InGa3Te2SeS, sheet; GGA-PBE (remark: doubtful); electron affinity χ 4.21 eV
rhombohedral AlBN2 [R3m]; HSE06@PBE; calculated bandgap energy 4.46 eV
rhombohedral MnSe [R-3m], neutral missing Se atom, 28-atom host supercell, Se-rich regime; GGA-PBE (remark: doubtful); defect formation enthalpy ΔH_f 2.34 eV
SnSb2S2Te2, neutral S antisite on the Te site (next to 3 Sb) in a sheet, -0.5% in-plane biaxial strain, 28-atom supercell; GGA-PBEsol; out-of-plane distance between the outermost atoms 10.14 Å; mean outward displacement of first-shell atoms from the defect site -0.050 Å; maximum host-atom displacement 0.063 Å
monoclinic W3Mo2 (100) surface [C2/m], t_film = 10.6 Å; GGA-PBEsol; work function 4.22 eV
hexagonal NaSrP (10-10) surface [P-62m], t_film = 13.3 Å; GGA-PBEsol; IP 2.70 eV
tetragonal IrCuAl4 (100) surface [I422], t_film = 12.1 Å; DFT-LDA; calculated bandgap energy 0.00 eV
cubic SrB6 [Pm-3m]; HSE03; calculated direct band gap 0.240 eV; vs experiment: band gap 1.15 eV (cubic hexaboride, single crystal, ARPES)
hexagonal-diamond Ge [P63/mmc], (10-10) surface, 17.3 Å film, hydrogen-capped; GGA-PBE; electron affinity χ 3.78 eV
tetragonal PtNiGeSi [P4mm]; GGA-PBE; formation enthalpy -0.35 eV atom⁻¹
Mg2Zn2Sn3GeO12 [R3]; MACE-MPA-0 (machine-learned potential); formation enthalpy -1.95 eV atom⁻¹
rhombohedral CdZnSeTe [R3m], neutral Cd antisite on the Zn site, periodic cell with 28 atoms; GGA-PBEsol; mean outward displacement of first-shell atoms from the defect site 0.144 Å; maximum host-atom displacement 0.146 Å
trigonal CuZnS2 [P3m1], Ag at the Cu position, biaxial ε_∥ = +2% on (0001), doping level 1/9; r²SCAN+SOC; D(E) averaged from about 0.4 eV below to about 0.4 eV above E_F 0.487 states/eV per atom
trigonal Sn3C2Ge (11-20) surface [P3m1], t_film = 3.8 Å; r²SCAN; surface energy per unit area 0.73 J/m^2
β-GaSe [P63/mmc], sheet, 1 layer; HSE06@PBE; calculated direct band gap 2.939 eV; vs experiment: bulk GaSe (P63/mmc): smallest direct gap 1.97 eV (powder, diffuse reflectance)
tetragonal BaLi2GeS4 [I-42m], neutral missing Ba atom, periodic cell with 32 atoms; optB88-vdW (remark: doubtful: the moment doesn't fit the electron count, so bands are partly filled on this k-mesh); M_tot per cell 1.737 μ_B; largest on-site spin moment 0.111 μ_B
2H-GaS, two-dimensional (2D) nanosheet, 3L; GLLB-SC; calculated bandgap energy 2.97 eV; vs experiment: GaS (hexagonal layered, P63/mmc): optical gap 3.02 eV (few layers, film, 2 layers, UV-visible absorption spectroscopy)
TaW [Imma], (010) surface, 4.6 Å film; MACE-MPA-0 (machine-learned potential); surface energy per unit area 2.82 J/m^2
rhombohedral CsCd4As3 (11-20) surface [R-3m], t_film = 4.5 Å; r²SCAN; IP 3.83 eV
marcasite LiO2 [Pnnm], N substituting for O, 1 in 16; GGA-PBE (remark: doubtful); D(E) averaged from about 0.4 eV below to about 0.4 eV above E_F 0.483 states/eV per atom
rhombohedral Sc3AlN4 (11-20) surface [R-3m], t_film = 6.2 Å; GGA-PBEsol; electron affinity χ 2.67 eV
B2 MnV, In at the vanadium position, 1-in-16 replacement; GGA-PBEsol; D(E) averaged from about 0.4 eV below to about 0.4 eV above E_F 0.566 states/eV per atom
Cd2HgSeTe2 [P3m1], (11-20) surface, 9.0 Å film; DFT-LDA (remark: doubtful: it includes the strain energy of another functional's geometry); surface energy per unit area 0.31 J/m^2
Ta5As4 [I4/m]; GGA-PBE; D(E) averaged from about 0.2 eV below to about 0.2 eV above E_F 0.345 states/eV per atom
A15 Nb3Ge [Pm-3n], Bi at the Ge position, 1-in-8 replacement; SevenNet-l3i5 (machine-learned potential); energy of substitution 1.56 eV
triclinic Sn2Ge3Si3 [P1], Bi at the Sn position (next to 3 Si and 1 Sn), 1-in-8 replacement; MACE-MPA-0 (machine-learned potential); energy of substitution 0.57 eV
In3P2Sb [Imm2]; PET-OMat-S (machine-learned potential); mean atomic volume 29.5 A^3/atom
zinc-blende CdTe [F-43m]; PBE0; calculated maximum gap around the Fermi energy 2.020 eV; calculated gap between the highest occupied and lowest unoccupied levels 2.020 eV; vs experiment: band gap 1.44 eV
monoclinic HfS3 [P21/m]; PBE0@PBE; calculated bandgap energy 2.72 eV; vs experiment: band gap 2.45 eV (monoclinic P2_1/m, single crystal, UV-VIS absorption)
orthorhombic ScInN2 [Pmm2], Pb at the In position (site 1 of 3), 1-in-6 replacement; LAK (remark: doubtful: it includes the strain energy of another functional's geometry); energy of substitution 2.81 eV
orthorhombic Ge2SSe [Pmc21], two-dimensional (2D) nanosheet, 2L; DFT-LDA; calculated direct band gap 1.185 eV; vs experiment: bulk Ge2SSe (alloy, Pnma): smallest direct gap 1.38 eV (polarised absorption and photoreflectance)
WC-type WN; GGA-PBE; mean atomic volume 10.3 A^3/atom; vs experiment: volume 10.23 Å³/atom (diffraction)